DFT results

compound & symmetry & case & functional & remark & result & measured \\
\hline
tetrataenite (FeNi) & - & -1.5% biaxial strain in the (001) plane & DFT-PBEsol & - & net magnetic moment 1.56 μB/atom & unstrained FeNi (alloy, Fm-3m): saturation moment per atom 1.64 μB (magnetic induction) \\
CoMnSrAs2 & I-4m2 & -1.6% biaxial strain in the (001) plane & MACE-MPA-0 (machine-learned potential) & - & energy relative to the unstrained cell 2.270 meV/atom; mean in-plane stress, positive in tension -1.079 GPa & - \\
cubic barium metatitanate & - & started as Pmmm & hybrid DFT (HSE06) & - & theoretical band gap 3.15 eV & band gap 3.41 eV (thermal gap from high-temperature equilibrium conductivity (above 600 C), conductivity minimum vs PO2) \\
PdBa4O6 & R-3c & - & DFT-PBE & doubtful & mean electron effective mass 2.41 m_e & - \\
Cd3SeTe2 & Imm2 & - & DFT-PBEsol & - & formation energy -0.43 eV/atom & - \\
GaInTe2 & P63mc & - & DFT (LDA) & - & formation energy -0.28 eV/atom & - \\
wurtzite AlSb & P63mc & +1% biaxial strain in the (11-20) plane, other dimensions held & r²SCAN+D4 & - & energy relative to the unstrained cell 2.474 meV/atom; mean in-plane stress, positive in tension 1.343 GPa & - \\
Fe2NaO3 & P-3m1 & - & DFT-PBEsol & not the ground state & largest spin moment on one atom 3.838 μB & - \\
Ga & Cmce & -1.6% uniaxial strain along [010] & DFT-PBEsol & without LO-TO splitting & highest zone-center phonon frequency 239 cm-1 & unstrained Ga (Cmce): highest zone-centre phonon 246 cm⁻¹ (Raman scattering) \\
Sn2Si3Ge5 & I-4m2 & -2.4% uniaxial strain along [110] & DFT-PBEsol & - & volume 23.7 Å³/atom & - \\
elpasolite Cs2NaYF6 & Fm-3m & - & DFT-PBEsol & - & lattice constant a 8.996 Å; density 4.486 g/cm³; mean distance to the nearest neighbour 2.385 Å & a = 9.056 Å (cubic elpasolite) \\
RuMoWO9 & P4mm & - & DFT-PBE & - & density of states within about 0.4 eV of the Fermi level 0.301 states/eV per atom & - \\
manganous sulfide & P63/mmc & on the lattice of MnSe & DFT (LDA) & - & largest spin moment on one atom 4.388 μB & unstrained MnS (Fm-3m): ordered moment 4.54 μB (powder, for Mn, 4.2 K, neutron diffraction) \\
Cu2In2SSe3 & C2 & - & DFT (LDA) & doubtful: the gap is so narrow that the bands may be crossed or inverted & theoretical smallest direct gap 0.021 eV & CuInSe1.5S0.5 (alloy, I-42d): band gap 1.1 eV (film, 295 K, optical transmission) \\
BST 50/50 & P4/mmm & - & DFT-PBE & - & formation energy -3.12 eV/atom & - \\
AlGdDy & Pnma & - & PBE+U & - & formation energy -0.27 eV/atom & - \\